Sn2CSi [P21/m]
functional: DFT (r2SCAN)
density of states N(E) averaged over approximately EF ± 0.2 eV: 0.065 states/eV per atom

HgPbSe2 [P3m1]
functional: PBE+D3(BJ)
direction-averaged hole mass mh (harmonic mean): 0.519 m0

TaCoTi [P3m1]
functional: MACE-MPA-0 (machine-learned potential)
G_VRH: 30.74 GPa
E_VRH: 86.32 GPa
c11: 190.9 GPa
c12: 158.0 GPa
c13: 117.7 GPa
c33: 188.5 GPa

CdCl2 (cadmium chloride) [I-42d]
functional: DFT-PBE
density ρ: 2.947 g/cm^3
mean nearest-neighbour distance: 2.510 Å
cell parameter a: 6.043 Å
lattice parameter c: 11.32 Å
average distance from the Cd site to its 4 nearest neighbors: 2.510 Å
measured: CdCl2 (R-3m): density 4.05 g/cm³ (given as relative density)

BaMgF2Cl2 [Cm]
functional: DFT (r2SCAN)
CBM effective mass: 0.95 m0

half-Heusler IrMnSb, +2.25% biaxial strain in the (111) plane
functional: MACE-MPA-0 (machine-learned potential)
volume: 19 A^3/atom

PdC6 [P6/mmm]
functional: DFT-PBEsol
volume: 9 A^3/atom

L10 PtZn [P4/mmm], +2% biaxial strain in the (001) plane
functional: DFT-PBE
cell parameter a: 2.934 Å
lattice parameter c: 3.430 Å
density ρ: 14.65 g/cm^3
mean nearest-neighbour distance: 2.692 Å
shortest Pt–neighbor distance in the first coordination shell: 2.692 Å
distance from Pt to its farthest first-shell neighbor: 2.934 Å
measured: unstrained PtZn (P4/mmm): a = 2.864, c = 3.51 Å (diffraction)

LiTaO3 (lithium tantalate) [R-3c]
functional: DFT-PBEsol
density ρ: 7.443 g/cm^3
mean nearest-neighbour distance: 1.968 Å
cell parameter a: 5.172 Å
average distance from the Ta site to its 6 nearest neighbors: 1.976 Å
measured: a = 5.22, c = 13.763 Å (trigonal); LiTaO3 (3m, R3c): density 7.45 g/cm³ (single crystal)

ordered TiGa0.5Al0.5 [P4/mmm], +4.5% uniaxial strain along [110]
functional: DFT (r2SCAN)
calculated band gap Eg: 0.0 eV

Mg3Zn5O8 [Pm], +1.5% shear strain between [001] and [010]
functional: rigid-ion Morse (force field)
energy difference ΔE with respect to the unstrained lattice: 0.307 meV per atom
stress in shear: 0.559 GPa

SnSi6C7 [I-4m2], +1% biaxial strain in the (001) plane
functional: DFT-PBE
volume: 11 A^3/atom

InAlO3 [Cm]
functional: rSCAN
remark: doubtful: it includes the strain energy of another functional's geometry
heat of formation: -2.5 eV per atom

NaAuRe2O8 [I-4], at 1.5 GPa
functional: BLYP
CBM effective mass: 0.77 m0

InGa3P3As [Cm], -1% biaxial strain in the (001) plane
functional: HSE06@PBE
calculated band gap Eg: 1.8 eV

SrMgSe2 [R-3m], -2.25% biaxial strain in the (0001) plane
functional: DFT-PBEsol
energy difference ΔE with respect to the unstrained lattice: 8.239 meV per atom
average in-plane stress (σxx + σyy)/2 (tensile > 0): -2.402 GPa